Calculated properties

Task: estimate the MACE-MPA-0 (machine-learned potential) result for InCu2ScO4 (C2/m).
Answer: V/N 13.8 Å^3/atom

Task: estimate the PBE result for the neutral phosphorus vacancy in NbTaAsP (Imm2) (36-atom simulation cell).
Answer: DOS within ~0.4 eV of EF 0.334 states/eV per atom

Task: estimate the rigid-ion Morse (force field) result for Ba2SrCo3O6 (C2).
Answer: arithmetic mean of the Voigt and Reuss shear moduli 26.26 GPa, E_Hill 70.03 GPa, highest zone-center phonon frequency of the computed cell 655.2 1/cm, formation energy referenced to the P3121 phases of BaCoO2 and SrCoO2 -0.750 meV/atom, Poisson's ratio (Hill) 0.334 and longitudinal acoustic velocity (polycrystalline average) 4.460 km/s

Task: estimate the LDA result for AgSrAs (P63/mmc).
Answer: V/N 23.2 Å^3/atom
As measured, it has a volume of 24.55 Å³/atom (diffraction).

Task: estimate the r²SCAN result for the (010) surface plane of SbPO4 (antimony orthophosphate) (P21/m) (7.3 Å slab).
Answer: VBM depth below vacuum 7.18 eV

Task: estimate the PBE result for the (001) surface plane of tetragonal scheelite KO4I (9.7 Å slab).
Answer: surface energy γ 0.13 J m-2

Task: estimate the AM05 result for the (100) surface plane of InNi2Sb (Pmn21) (5.7 Å slab).
Answer: DOS within ~0.2 eV of EF 0.635 states/eV per atom

Task: estimate the r²SCAN result for the (100) surface plane of NiHfGe2 (Pmn21) (7.8 Å slab) (remark: doubtful: it includes the strain energy of another functional's geometry).
Answer: surface energy γ 1.31 J m-2

Q: What does r²SCAN+rVV10 give for the (001) surface plane of eta-Sn4Au (Ccce) (9.8 Å slab) (remark: doubtful)?
A: The DOS within ~0.2 eV of EF is 0.428 states/eV per atom.

Q: What does PBE give for the neutral nitrogen vacancy (site 3 of 4) in Al2GaInN4 (Pm) (32-atom simulation cell) (remark: doubtful)?
A: The net spin magnetization integrated over the cell is 0.260 μ_B and the maximum local spin moment is 0.082 μ_B.

Task: estimate the r²SCAN result for the (010) surface of SnGeSb2Te5 (Cm) (6.2 Å film).
Answer: conduction band minimum below the vacuum level 3.82 eV

Q: What does optB88-vdW give for the (10-10) surface plane of NbTa2N3 (P-62m) (9.0 Å slab)?
A: The WF is 4.66 eV.

Q: What does rev-vdW-DF2 give for NiCoBr4 (P2/m)?
A: The average spacing between neighboring layers is 6.045 Å.

Task: estimate the PBEsol result for substitutional oxygen on the nitrogen site in AlTi2N (P63/mmc) (substituted fraction x = 1/8).
Answer: DOS within ~0.4 eV of EF 0.442 states/eV per atom

Q: What does r²SCAN give for the (10-10) surface of Li2RhPtGa4 (R-3m) (3.8 Å film)?
A: The DOS within ~0.2 eV of EF is 0.476 states/eV per atom.

Task: estimate the PBEsol result for RbNaF2 (P4/mmm).
Answer: V/N 18.4 Å^3/atom

Task: estimate the PBEsol result for NbTaNa2S6 (R3).
Answer: hole effective mass (harmonic mean over directions) 0.781 m0

Task: estimate the PBEsol result for Bi substituting for Ge in rhombohedral CsGeBr3 (R3m) (1 in 7).
Answer: substitution energy 0.79 eV

Task: estimate the PBE result for a (110) film of GaP (gallium monophosphide) (thickness ≈ 10 Å).
Answer: VBM depth below vacuum 5.29 eV

Q: What does WC give for the (11-20) surface plane of In3NPSb (P3m1) (4.0 Å slab)?
A: The VBM depth below vacuum is 5.01 eV.

Task: estimate the rSCAN result for a neutral O vacancy (site 4 of 4) in HAl5O8 (P63mc) (28-atom cell, from the pure elements) (remark: doubtful: it includes the strain energy of another functional's geometry).
Answer: formation enthalpy 7.32 eV

Task: estimate the r²SCAN result for neutral titanium on the vanadium site in VTiO3 (R3c) (40-atom simulation cell) (remark: not the ground state).
Answer: net spin magnetization integrated over the cell 23 μ_B and maximum local spin moment 2.291 μ_B

Task: estimate the PBE result for the (110) surface plane of NaCl-type cerium monosulfide (22.1 Å slab).
Answer: nearest-neighbor distance averaged over all atoms 2.822 Å, extent of the slab's atomic coordinates along the surface normal 20.22 Å and shortest interatomic distance d_min 2.733 Å

Task: estimate the PBEsol result for Cu4I3Cl (P-43m).
Answer: volumetric mass density 5.733 g/cm3, nearest-neighbor distance averaged over all atoms 2.432 Å, unit-cell edge length a 5.791 Å, average distance d_avg from I to the 4 nearest atoms 2.563 Å and average distance d_avg from Cl to the 4 nearest atoms 2.353 Å